First-principles data

At the DFT-PBE level, barium fluoride (BaF$_2$) (Fm$\bar{3}$m, No. 225) (at the lattice parameters of SrF$_2$) shows a static dielectric constant of 5.8. When unstrained BaF2 (fluorite, Fm-3m) is measured, the static permittivity is 7.32 (298 K).

According to DFT (LDA), Co$_4$InGa (P$\bar{6}$m2, No. 187) (remark: doubtful) has a magnetic moment of 0.63 μB per atom.

According to DFT (LDA), MoSeTe (Pmmn, No. 59) (remark: doubtful) has an electron effective mass of 0.76 electron masses.

According to DFT (r2SCAN), InAlNSb (P3m1, No. 156) (remark: doubtful) has a mean Fermi velocity of 4.313 10⁵ m/s.

At the DFT-PBE level, Sr$_2$AgAuSb$_2$ (P$\bar{6}$m2, No. 187) (at the lattice parameters of Sr$_2$AgAuBi$_2$) shows a mean distance to the nearest neighbour of 3.091 Å and a mean distance from the Sb site to its 3 nearest neighbours of 2.839 Å.

According to PBE+D3(BJ), BiNbSe4 (P-6m2) has a formation energy of -0.35 eV per atom.

At the DFT-PBE level, NiPt (R$\bar{3}$m, No. 166) (+1.5% shear deformation between [0001] and [11$\bar{2}$0]) shows a magnetic moment of 0.50 μB per atom. In experiments on unstrained NiPt (disordered, Fm-3m), the saturation moment per atom is 0.25 μB (disordered, vibrating sample magnetometer).

At the DFT-PBE level, Ba$_2$ZrTiO$_6$ (P4/mmm, No. 123) (+1% (100) biaxial strain) (remark: doubtful) shows a hole mass (harmonic mean over directions) of 1.263 m_e.

At the MACE-MPA-0 (machine-learned potential) level, Ir2PtRuSi4 (Pm) shows a shear modulus (Hill average) of 88.49 GPa, a Young's modulus (Hill average) of 230.9 GPa, a Poisson's ratio (Hill average) of 0.305, a longitudinal speed of sound in a polycrystal of 5.278 km/s, a transverse speed of sound in a polycrystal of 2.796 km/s and an elastic Debye temperature of 381.2 K.

According to Stillinger-Weber (force field), Cd2SeTe (R3m) has a volume of 30.7 Å³ per atom.

According to DFT (r2SCAN), In$_4$B$_4$As$_3$Bi$_5$ (Pmm2, No. 25) (remark: doubtful: it relaxed to a cell whose proportions differ from the given one's by over 8%) has a density of states within about 0.4 eV of the Fermi level of 0.254 states/eV per atom.

At the DFT-PBE level, CoBiTe (P2/m, No. 10) shows a shortest distance from Bi to its first shell of neighbours of 2.654 Å and a longest distance from Bi to its first shell of neighbours of 2.663 Å.

According to DFT (r2SCAN), HfSiCN (R3m, No. 160) has a theoretical band gap of 0.00 eV.

At the DFT (LDA) level, KLaTiO4 (P4/nmm) (-1.6% biaxial strain in the (001) plane) shows an electron effective mass of 0.78 electron masses.

At the PET-OMat-S (machine-learned potential) level, HfNbN$_2$ (P$\bar{6}$m2, No. 187) (+0.5% (0001) biaxial strain) shows a volume of 11.3 Å³ per atom.

At the WC level, LiPbH$_3$ (Pm$\bar{3}$m, No. 221) shows a density of states within about 0.2 eV of the Fermi level of 0.138 states/eV per atom.

According to DFT (r2SCAN), ZrPtSi (F-43m) has a lowest optical phonon at the zone centre (negative if imaginary) of 209.6 cm⁻¹.

At the DFT-PBEsol level, PtGe3Se3Te (P4/mmm) (+2% uniaxial strain along [110]) shows a theoretical band gap of 0.00 eV.

According to DFT-PBEsol, In4NPAs2 (R3m) has a volume of 24.1 Å³ per atom.

According to rVV10, PtSeTe (P3m1, No. 156) (external pressure of 2 GPa) has a density of states at the Fermi level of 0.370 states/eV per atom.

According to DFT-PBEsol, MgSnSb2 (R3m) has a volume of 34.1 Å³ per atom.

At the PET-MAD-S 1.6 (machine-learned potential) level, ScGa$_2$AlN$_4$ (Cm, No. 8) shows a volume of 11.9 Å³ per atom.

At the SevenNet-0 (machine-learned potential) level, Mg3P2 (P-3m1) shows a lowest optical phonon at the zone centre (negative if imaginary) of 100.5 cm⁻¹.

At the DFT-PBEsol level, orthorhombic perovskite rubidium niobate (-3% (001) biaxial strain) shows a longest distance from O to its first shell of neighbours of 1.954 Å and a strain normal to the (001) plane of 2.155 %.

At the RPBE level, LiGa$_2$ (Fm$\bar{3}$m, No. 225) (at the lattice parameters of AuGa$_2$) shows a lowest optical phonon at the zone centre (negative if imaginary) of 76.22 cm⁻¹.

According to DFT-PBE, silver gallium telluride (AgGaTe$_2$) (P$\bar{4}$m2, No. 115) (external pressure of 1 GPa) has a volume of 31.0 Å³ per atom. Experiment gives AgGaTe2 (I-42d) at ambient pressure a volume of 29.51 Å³/atom (diffraction).

According to DFT-PBEsol, BiCl3 (Pm-3m) (-1% biaxial strain in the (001) plane) (remark: doubtful; without LO-TO splitting) has a highest zone-center phonon of 118 cm⁻¹.

At the GW (G0W0 from PBE) level, BaSnTi2O6 (P4mm) shows a theoretical band gap of 2.87 eV.

At the PET-MAD-S 1.6 (machine-learned potential) level, Sc$_2$Ta$_2$GaAs (F222, No. 22) (-0.8% (010) biaxial strain) shows an energy relative to the unstrained cell of 1.601 meV/atom and a mean in-plane stress, positive in tension of -1.812 GPa.

At the DFT-PBE level, HfCoSi$_2$ (Immm, No. 71) shows a theoretical gap between filled and empty bands at the mesh's k-points, which can be wider than the band gap (0 if under 0.1 eV) of 0.00 eV.

At the DFT-PBEsol level, disilicon dinitride oxide (Si$_2$N$_2$O) (Cmc2$_1$, No. 36) shows a formation energy of -1.67 eV per atom. In the lab, it shows a formation enthalpy of -925 kJ/mol (sinoite, 298.15 K).

According to DFT-PBE, Ni$_2$Au$_2$CdGe (P$\bar{6}$m2, No. 187) has a formation energy of 0.02 eV per atom.